zinc-blende CdTe, -1.6% uniaxial strain along [110] / bond-order (force field) / mean atomic volume: 33.9 Å³/atom [lab value: unstrained CdTe (F-43m): volume = 34.01 Å³/atom (diffraction)]